[vdW-DF-C09] MoIr3 (space group P63/mmc) (remark: doubtful: it includes the strain energy of another functional's geometry): ΔE_f = -0.36 eV atom⁻¹
[PBEsol] NaAgGa2Te4 (space group No. 82): bulk modulus B = 36 GPa
[HSE06] AgTi4 (space group No. 139): volume per atom = 17.3 Å^3/atom
[r2SCAN] W3Te4 (space group P63/m), -3% uniaxial strain along [1-100]: volume per atom = 24.2 Å^3/atom
[rVV10] NbBS (space group No. 166): bulk modulus B = 84 GPa
[optB88-vdW] L12 VIr3: ΔE_f = -0.49 eV atom⁻¹
[r²SCAN+SOC] GeTaSi2C3Sn (space group Cm): ΔE_f = 0.34 eV atom⁻¹
[r2SCAN] In2GaN3 (space group P-3m1), -0.75% uniaxial strain along [0001]: minimum optical phonon frequency ω_min at the Γ point (imaginary modes negative) = 86.87 cm^-1, mean κ_lat (T = 300 K) = 4.593 W/m-K, phonon thermal conductivity κ_ph in the plane normal to c at 300 K = 4.437 W/m-K, c-axis component of the lattice thermal conductivity tensor at 300 K = 4.906 W/m-K, Tr(κ_L)/3 at 300 K with zero isotopic mass variance = 4.599 W/m-K
[r2SCAN] V4ZnC2Sb (space group No. 187): ρ_calc = 6.774 g cm⁻³, average nearest-neighbor distance = 2.216 angstrom, a-axis lattice constant = 3.059 angstrom, unit-cell parameter c = 12.55 angstrom, mean Zn-site bond distance (CN = 12) = 2.905 angstrom
[PBEsol] beta-TeO3: minimum optical phonon frequency ω_min at the Γ point (imaginary modes negative) = 197.6 cm^-1, mean κ_lat (T = 300 K) = 48.87 W/m-K, phonon thermal conductivity κ_ph in the plane normal to c at 300 K = 41.72 W/m-K, c-axis component of the lattice thermal conductivity tensor at 300 K = 63.18 W/m-K, Tr(κ_L)/3 at 300 K with zero isotopic mass variance = 50.54 W/m-K
[PBEsol] HfZrCo2Zn (space group No. 44), uniaxial [010] strain of +2.25%, laterally clamped: density of electronic states g(E) within roughly 0.2 eV on either side of the Fermi level = 0.895 states/eV per atom, energy relative to the unstrained structure = 6.304 meV atom⁻¹, uniaxial tensile stress (negative in compression) = 5.765 GPa
[r²SCAN+D4] wurtzite ZnSe (space group P63mc), -3% biaxial strain in the (10-10) plane (remark: without LO-TO splitting): highest Γ-point phonon frequency = 238 cm^-1; vs observed: unstrained ZnSe (zinc blende, F-43m): highest zone-centre phonon 205 cm⁻¹ (powder, 300 K, Raman scattering)
[r2SCAN] HfTa3Ga2N2 (space group No. 156): ρ_calc = 13.17 g cm⁻³, average nearest-neighbor distance = 2.349 angstrom, a-axis lattice constant = 3.011 angstrom, unit-cell parameter c = 14.28 angstrom, mean Ta-site bond distance (CN = 3) = 2.198 angstrom
[N12] Ga4B2As3Sb3 (space group No. 156), (0001)-plane biaxial strain: +1% (remark: without LO-TO splitting): highest Γ-point phonon frequency = 631 cm^-1
[PET-MAD-S 1.6 (machine-learned potential)] AlB2-type VB2 (space group No. 191), applied [0001]–[1-100] shear of +4.5%: minimum optical phonon frequency ω_min at the Γ point (imaginary modes negative) = 417.7 cm^-1
[r2SCAN] Ti4AuInC2 (space group P-6m2) (remark: doubtful): resistivity ρ at 300 K = 61.3 uOhm cm
[LDA] Y2Sc2CSn2 (space group No. 139): volume per atom = 21.6 Å^3/atom
[SCAN+rVV10] Zr3C (space group Immm): calculated VBM–CBM gap = 0.00 eV
[r²SCAN50] stibnite (Sb2S3), (001)-plane biaxial strain: +3%: calculated VBM–CBM gap = 3.64 eV; vs observed: unstrained Sb2S3 (orthorhombic, Pnma): band gap 1.7 eV (300 K)
[r2SCAN] B3PAsSb (space group No. 156), -1.6% strain applied along the [0001] axis: energy relative to the unstrained structure = 3.945 meV atom⁻¹, uniaxial tensile stress (negative in compression) = -5.429 GPa
[PBE0] α-Al4SiC4, +2% strain applied along the [1-100] axis: calculated VBM–CBM gap = 2.50 eV; vs observed: unstrained Al4SiC4 (hexagonal wurtzite-type Al4SiC4, P63mc): band gap 2.5 eV (phase modulated spectroscopic ellipsometry)
[r2SCAN] SnSi3O8 (space group No. 12): minimum optical phonon frequency ω_min at the Γ point (imaginary modes negative) = 181.6 cm^-1, mean κ_lat (T = 300 K) = 18.43 W/m-K, Tr(κ_L)/3 at 300 K with zero isotopic mass variance = 18.92 W/m-K
[r2SCAN] ZnHfS2O (space group Cc) (remark: doubtful): electron effective mass m* = 0.71 m0
[WC] Ta5Bi (space group No. 65): calculated VBM–CBM gap = 0.00 eV
[rVV10] LiYCl4 (space group No. 12), -1% strain applied along the [010] axis (remark: without LO-TO splitting): highest Γ-point phonon frequency = 303 cm^-1
[PBEsol] ZrWN2 (space group No. 174): minimum optical phonon frequency ω_min at the Γ point (imaginary modes negative) = 150.9 cm^-1, basal-plane resistivity due to electron-phonon scattering at 300 K = 34.93 uOhm cm, phonon-limited resistivity along the c axis at 300 K = 54.17 uOhm cm, electron-phonon mass enhancement parameter λ = 0.310, 300 K electron mean free path = 10.55 nm
[PET-OMat-S (machine-learned potential)] Ta3Si2 (space group P4/mbm): arithmetic mean of the Voigt and Reuss shear moduli = 112.2 GPa, Young's modulus (Voigt–Reuss–Hill average) = 285.0 GPa, elastic tensor component C11 = 349.9 GPa, elastic tensor component C12 = 140.4 GPa, elastic tensor component C13 = 141.8 GPa, elastic tensor component C33 = 309.4 GPa
[r2SCAN] Cd4SSe3 (space group No. 115): minimum optical phonon frequency ω_min at the Γ point (imaginary modes negative) = 38.55 cm^-1, mean κ_lat (T = 300 K) = 7.792 W/m-K, phonon thermal conductivity κ_ph in the plane normal to c at 300 K = 7.935 W/m-K, c-axis component of the lattice thermal conductivity tensor at 300 K = 7.507 W/m-K, Tr(κ_L)/3 at 300 K with zero isotopic mass variance = 8.001 W/m-K
[PBEsol+DMFT] Dy2Ni2Te (space group No. 187): highest long-lived on-site d-electron moment in the paramagnetic (PM) phase = 0.111 μB, largest instantaneous d-electron local moment = 1.013 μB, mass enhancement m*/m = 1.217
[GFN1-xTB (tight binding)] InGa4PAs4 (space group No. 160): minimum optical phonon frequency ω_min at the Γ point (imaginary modes negative) = 21.98 cm^-1
[SG4] Rb2SeBr4 (space group No. 139): Debye temperature from elastic constants = 117.2 K
[MACE-MPA-0 (machine-learned potential)] Ba3AlO5 (space group No. 140): bulk modulus B = 67 GPa